DFT results

Within r2SCAN meta-GGA, neutral Zn_i in Ba-Zn-Ga compound BaZnGa (No. 62) (24 atoms per supercell) is found to have a maximum displacement of a host atom from its unrelaxed position of 1.499 Å.

A neutral Ga vacancy in NaGaAs (C2/m) (36-atom cell, from the pure elements) was studied in r2SCAN+D3(BJ) (remark: doubtful: it includes the strain energy of another functional's geometry), where its defect formation energy equals 2.03 eV.

Within GGA-PBEsol, Cs4Pd2Te3Se (No. 6) is found to have a directionally averaged hole effective mass (harmonic mean) of 1.732 mₑ, a Hill shear modulus of 6.32 GPa, a VRH-averaged elastic modulus E of 17.43 GPa, a largest normal-mode wavenumber at the simulation cell's Brillouin-zone center of 211.4 cm⁻¹, a νH of 0.379 and a longitudinal sound velocity vl (polycrystalline) of 2.386 km s⁻¹.

Within HSE06 hybrid DFT, BaV2P4O14 (No. 2) (remark: doubtful) is found to have a computed maximum bandgap in the neighbourhood of the Fermi energy of 3.199 eV.

Neutral V_Te (site 3 of 3) in La2SbTe3 (No. 129) (24 atoms per supercell) was studied in SG4 (remark: doubtful), where its density of states within about 0.4 eV of the Fermi energy equals 0.285 states/eV per atom.

Within SevenNet-0 (machine-learned potential), a neutral S vacancy (site 5 of 8) in MgCd4Zn3S8 (Pm) (32-atom cell, from the pure elements) is found to have a defect formation energy of 2.38 eV.

Within HSE06 hybrid DFT, Rb5RaK4Cu2Sb4 (No. 8) (near configuration) (remark: doubtful) is found to have a net spin magnetisation per cell of 0.000 μB.

Co_Sn in rutile SnO2 (No. 136) (1 out of 8) was studied in HSE06 hybrid DFT, where its computed maximum bandgap in the neighbourhood of the Fermi energy equals 1.539 eV, its computed energy gap between occupied and unoccupied states equals 1.539 eV, its net spin magnetisation per cell equals 1 μB and its max. atomic spin moment ms equals 1.142 μB. Experimentally, undoped SnO2 (P42/mnm) has a band gap of 3.59 eV.

Nb_Ta (site 2 of 2) in 6R-TaS2 (No. 160) (1 out of 8) was studied in HSE06+D3(BJ), where its density of states within about 0.4 eV of the Fermi energy equals 0.406 states/eV per atom.

Within vdW-DF-C09, the Ni-Pt-Bi compound NiPtBi2 (No. 164) is found to have a θD from the mean sound velocity of 194.5 K.

Within r2SCAN meta-GGA, Ni_Rh in Sc-Hf-Ir-Rh compound ScHfIrRh (No. 216) (1 out of 8) is found to have a lattice constant a of 6.466 Å, an average distance from the impurity site to the 8 nearest atoms of 2.777 Å and a relative change in volume per atom of -0.368 %.

Within MS1, Si_V (12-fold site) in vanadium selenide V5Se4 (No. 87) (1 out of 15) is found to have a density of states within about 0.4 eV of the Fermi energy of 0.517 states/eV per atom.

Within HSE06 hybrid DFT, In substituting for Pb (site 1 of 2) in LiScPb2O6 (R3) (7.14% In) (remark: doubtful: the cells may be in different spin or electronic states, so their differences needn't come from the stated change) is found to have a computed maximum bandgap in the neighbourhood of the Fermi energy of 1.653 eV and a computed energy gap between occupied and unoccupied states of 0.466 eV.

Within PET-OMAD-S (machine-learned potential), Hf_Sc (3-fold site) in scandium phosphide Sc3P (No. 62) (1 out of 24) is found to have a substitution energy of 0.10 eV.

Se_O (next to 3 Nb) in R-Nb2O5 (1 out of 30) was studied in HSE06 hybrid DFT, where its computed maximum bandgap in the neighbourhood of the Fermi energy equals 2.929 eV and its computed energy gap between occupied and unoccupied states equals 2.929 eV. In experiments on undoped Nb2O5 (orthorhombic T-phase, Pbam), the band gap is 3.42 eV (powder, UV-vis spectroscopy).

Within GGA-PBEsol, As_Sb in skutterudite SrRu4Sb12 (1 out of 24) is found to have a substitution energy of 0.03 eV.